Computed values

O3-NaCrO2 (space group R-3m) by LDA => average volume per atom 9.7 Å^3/atom
H2CdGeO4 (space group Pm, #6), biaxially strained by -1% in the (001) plane by PBEsol => average volume per atom 8.8 Å^3/atom
CsCdI2Br (space group Pmmm, #47), under uniaxial strain of -1.2% in the [010] direction by PBEsol => average volume per atom 37.5 Å^3/atom
HfSnS2Se2 (space group Pm, #6), biaxially strained by +2.4% in the (100) plane by vdW-DF => average volume per atom 28.4 Å^3/atom
NaNbO3 (space group R3m, #160), biaxially strained by +2.4% in the (0001) plane by MACE-MPA-0 (machine-learned potential) => average volume per atom 13.5 Å^3/atom; vs expt.: unstrained NaNbO3 (Pbcm): volume = 11.88 Å³/atom (diffraction)
EuZn2CSe (space group P3m1), -3% biaxial strain in the (0001) plane by PBE => average volume per atom 17.5 Å^3/atom
HfZrTi2Ge4Si4 (space group C222, #21), under uniaxial strain of -1.5% in the [010] direction by PBEsol => average volume per atom 15.6 Å^3/atom
NiCu (space group P-6m2, #187), biaxially strained by -1% in the (0001) plane by MEAM (force field) => average volume per atom 11.2 Å^3/atom
RuW7 (space group Im-3m), +1.6% uniaxial strain along [111] by PBEsol => average volume per atom 15.6 Å^3/atom
Hf2Ag (space group I4/mmm, #139) by PBE => average volume per atom 20.8 Å^3/atom
SnZnO2 (space group P4mm, #99), at 4 gigapascals by PBE+D3(BJ) => average volume per atom 14.3 Å^3/atom
CdHgZn2S4 (space group P3m1, #156), biaxially strained by +2.4% in the (0001) plane by SevenNet-0 (machine-learned potential) => average volume per atom 24.0 Å^3/atom
D022 TaAl3 (space group I4/mmm) by PBE => average volume per atom 16.0 Å^3/atom; vs expt.: volume = 15.75 Å³/atom (293 K, diffraction)
Ga3ScO6 (space group Cm, #8) by MACE-MPA-0+D3(BJ) (machine-learned potential) => average volume per atom 11.3 Å^3/atom
Pt4GeSn (space group P-6m2, #187) by rSCAN => average volume per atom 16.3 Å^3/atom
InGaSeTe (space group R3m, #160), biaxially strained by -3% in the (0001) plane by LDA => average volume per atom 27.1 Å^3/atom
Al2SbP (space group Ima2, #46) by MACE-MPA-0 (machine-learned potential) => average volume per atom 24.7 Å^3/atom
LaAlO3 (space group Imma) by PBEsol => average volume per atom 10.8 Å^3/atom; vs expt.: LaAlO3 (Pm-3m): volume = 11.08 Å³/atom (diffraction)
tetragonal WO3 (space group P4/ncc), +2.4% biaxial strain in the (001) plane by r2SCAN => average volume per atom 14.1 Å^3/atom; vs expt.: unstrained WO3 (P4/ncc): volume = 13.74 Å³/atom (diffraction)
Ru2NiAl3 (space group Cmmm, #65), biaxially strained by -0.75% in the (001) plane by SevenNet-l3i5 (machine-learned potential) => average volume per atom 13.1 Å^3/atom
Ag4C2N3F3 (space group P-62m, #189) by vdW-DF2 (remark: doubtful: it relaxed to a cell whose proportions differ from the given one's by over 8%) => average volume per atom 15.9 Å^3/atom
HfTaNbC3 (space group P3m1, #156), under uniaxial strain of -3% in the [0001] direction by rev-vdW-DF2 => average volume per atom 11.3 Å^3/atom
TaAl2 (space group P6_222, #180), at 12 gigapascals by AM05 => average volume per atom 15.2 Å^3/atom
SnGeSi6 (space group R3m, #160) by GFN1-xTB (tight binding) => average volume per atom 23.2 Å^3/atom
beta-brass (ZnCu) (space group Pm-3m) by LDA => average volume per atom 11.8 Å^3/atom; vs expt.: volume = 12.77 Å³/atom (diffraction)
GdPdGa (space group Pbcm, #57) by PBE+U => average volume per atom 20.5 Å^3/atom
TaNbWC3 (space group P3m1, #156), biaxially strained by -0.5% in the (0001) plane by PET-OMat-S (machine-learned potential) => average volume per atom 11.0 Å^3/atom
cubic perovskite CaSnO3 (space group Pm-3m, #221), at 4 gigapascals by r2SCAN => average volume per atom 12.7 Å^3/atom; vs expt.: CaSnO3 (Pm-3m) at ambient pressure: volume = 10.97 Å³/atom (diffraction)
orthorhombic perovskite NaSbO3, input space group Pnma, No. 62 by PBEsol => average volume per atom 11.5 Å^3/atom; vs expt.: volume = 11.21 Å³/atom (diffraction)
GeSi3 (space group R3m), +1.5% biaxial strain in the (0001) plane by Tersoff (force field) => average volume per atom 21.1 Å^3/atom
D023 ZrAl3 by EAM (force field) => average volume per atom 18.5 Å^3/atom; vs expt.: volume = 17.28 Å³/atom (diffraction)
GaAl4P5 (space group R3m, #160) by PBE => average volume per atom 20.9 Å^3/atom